How well do first-principles methods describe KLaGeS4 (P21)?

Band gap
- calculated, DFT-r2SCAN: 2.84 eV
- calculated, DFT-PBE: 2.43 eV
- calculated, r2SCAN+rVV10: 2.73 eV
- calculated, HISS: 3.86 eV
- calculated, DFT-HSE06: 3.44 eV
- measured: 3.4 eV (monoclinic)
- measured: 3.34 eV